C9H14Cl6N2O4 (P21): theory against experiment

Volume: calculated: r²SCAN+rVV10 11.46 Å³/atom; SevenNet-0+D3(BJ) (machine-learned potential) 11.77 Å³/atom; rVV10 11.55 Å³/atom | measured: 12.39 Å³/atom (293 K, diffraction)